First-principles data

Formula & Symmetry & System & Theory & Remark & Result & expt. \\
\hline
MnCoTiSi2 & I-4m2 & - & MACE-MPA-0 (machine-learned potential) & without LO-TO splitting & top zone-centre optical mode 467 cm-1 & - \\
LuVO3 perovskite & - & - & DFT-r2SCAN & - & cell parameter a 5.643 angstrom; unit cell dimension b 7.481 angstrom; lattice constant c 5.193 angstrom; ρ 8.300 g/cm3; mean distance to the closest neighbouring atom 2.021 angstrom; shortest Lu nearest-neighbour distance 2.183 angstrom & a = 5.561 Å (quoted experimental value, on the paper's own axes) \\
NiAs-type ZrTe & P63/mmc & - & DFT-PBEsol & - & bulk modulus B 105 GPa & - \\
Ni3Cu2Zn3 & Immm & +3% (001) biaxial strain & DFT-r2SCAN & - & d_max from Ni to its first coordination shell 2.949 angstrom; strain component in the direction normal to (001) -1.962 % & - \\